Calculations on BaTiO₃ [Amm2] ((001) in-plane biaxial strain of -0.8%) with DFT (PBEsol) (remark: without LO-TO splitting) yield a highest zone-center phonon frequency of 527 cm⁻¹. When unstrained BaTiO3 (Amm2) is measured, the highest zone-centre phonon is 532 cm⁻¹ (Raman scattering).

Calculations on TiSiC₂ [P6₃mc] (+3% uniaxial strain parallel to [0001]) with DFT (PBE) (remark: doubtful) yield a static dielectric constant of 20.2.

With revPBE, we obtain for ScInAl2N4 [Pm] (remark: doubtful: it includes the strain energy of another functional's geometry) a formation energy of -0.81 eV per atom.

Calculations on SiGe [R-3m] (+3% biaxial strain in the (10-10) plane, other dimensions held) with DFT (LDA) yield a lowest optical phonon at the zone centre (negative if imaginary) of 88.56 cm⁻¹.

With MEAM (force field), we obtain for Pd₄Ni₃ [R-3m] a volume of 13.4 Å³ per atom.

With RPBE, we obtain for SnHfSi₂O₈ [Pmmm] a volume of 10.9 Å³ per atom.

Calculations on Sr₂TiSnO₆ [I4/m] with DFT (PBE) yield a lattice constant a of 5.655 Å, a lattice constant c of 8.117 Å, a density of 5.601 g/cm³, a mean distance to the nearest neighbour of 2.117 Å, a shortest distance from Sr to its first shell of neighbours of 2.627 Å and a longest distance from Sr to its first shell of neighbours of 3.091 Å.

With SCAN, we obtain for HfCu [P-6m2] a theoretical band gap of 0.00 eV.

Calculations on MoAg [Cmmm] (-1% uniaxial strain along [001]) with DFT (PBEsol) yield a density of states within about 0.2 eV of the Fermi level of 0.712 states/eV per atom, a mean Fermi velocity of 5.617 10⁵ m/s, an energy relative to the unstrained cell of 1.042 meV/atom and a uniaxial stress, positive in tension of -1.970 GPa.

Calculations on Mn₅Co₃ [I4/mmm] with DFT (PBEsol) yield a volume of 10.3 Å³ per atom.

With DFT (PBEsol), we obtain for HgCdSeTe [Pmm2] a lowest optical phonon at the zone centre (negative if imaginary) of 24.51 cm⁻¹.

Calculations on MnFe3Ni4 [I4/mmm] (+0.5% uniaxial strain along [001]) with DFT (PBE) yield a net magnetic moment of 1.67 μB per atom.

With PBEsol+D3(BJ), we obtain for GaAl₂N₃ [Immm] a hole mass (harmonic mean over directions) of 0.726 m_e.

Calculations on Pb₂Sn₄SSe₅ [Cm] (-1.5% uniaxial strain parallel to [001]) with DFT (r2SCAN) (remark: doubtful: the gap is so narrow that the bands may be crossed or inverted) yield a theoretical band gap of 0.08 eV.

Calculations on Cs₂NaGaF₆ [Fm-3m] with PET-OMAD-S (machine-learned potential) yield a bulk modulus of 40 GPa.

Calculations on BAlAsSb [R3m] with PET-OMat-S (machine-learned potential) (remark: without LO-TO splitting) yield a highest zone-center phonon frequency of 583 cm⁻¹.

Calculations on Na2Fe3PdO6 [R-3m] with PBE+U yield a formation energy of -1.43 eV per atom.

With r²SCAN+D3(BJ), we obtain for BiNbTe4 [P21/m] (at 2 GPa) a density of states within about 0.4 eV of the Fermi level of 0.589 states/eV per atom.

With DFT (PBEsol), we obtain for CaAg₅ [P6/mmm] (lattice parameters set to SrAg₅ values) a mean distance to the nearest neighbour of 2.876 Å and a mean distance from the Ca site to its 18 nearest neighbours of 3.497 Å.

With DFT (PBE), we obtain for CuPt-ordered Ga2PAs [R3m] (+0.75% biaxial strain in the (0001) plane) a strain normal to the (0001) plane of -0.316 %.

With SCAN, we obtain for Zr₃Mo₂N₅ [R-3m] a density of states within about 0.2 eV of the Fermi level of 0.480 states/eV per atom.

Calculations on β-tin Si [I4₁/amd] with DFT (PBEsol) yield a lowest optical phonon at the zone centre (negative if imaginary) of 128.5 cm⁻¹.

With hybrid DFT (HSE06), we obtain for SiO₂ [Pna2₁] (+3.6% uniaxial strain parallel to [001]) a theoretical band gap of 7.34 eV. Measurements on unstrained SiO2 (quartz, P3121) find a band gap of 9.0 eV (approximate).

With DFT (PBE), we obtain for B₄NP₃ [Pmm2] a lowest optical phonon at the zone centre (negative if imaginary) of 265.2 cm⁻¹.

Calculations on Ta₄Co₇Ag [C2/m] with PET-OMat-S (machine-learned potential) (remark: without LO-TO splitting) yield a highest zone-center phonon frequency of 388 cm⁻¹.

With SevenNet-0 (machine-learned potential), we obtain for ordered Ga₀.₆Al₀.₄P [Cm] (-3% [100] uniaxial strain, lateral dimensions fixed) an energy relative to the unstrained cell of 7.466 meV/atom and a uniaxial stress, positive in tension of -3.959 GPa.

Calculations on CdHg₂Te₃ [P3m1] with SevenNet-0+D3(BJ) (machine-learned potential) yield a volume of 35.1 Å³ per atom.

Calculations on elpasolite-type Cs₂AgInF₆ (-3% uniaxial strain parallel to [001]) with HSE06@PBE yield a theoretical band gap of 3.89 eV.

Calculations on Zn₂Cd₃Sn₃O₈ [P4mm] (under 4 GPa) with r²SCAN+rVV10 yield a density of states within about 0.4 eV of the Fermi level of 0.197 states/eV per atom.

Calculations on La2MnCoSi2 [P-4m2] (+3.6% uniaxial strain along [110]) with DFT (PBEsol) yield a volume of 19.6 Å³ per atom.

With DFT (PBEsol), we obtain for a 2D sheet of MgC₁₂ (lattice parameters set to CdC₁₂ values) (remark: doubtful: differences from other cells or methods may come from unequal k-meshes, smearings or other settings; without LO-TO splitting) a highest zone-center phonon frequency of 1562 cm⁻¹.

Calculations on HfTa₃NbC₅ [I4mm] ((100) in-plane biaxial strain of -1.5%) with DFT (PBEsol) yield a volume of 11.0 Å³ per atom.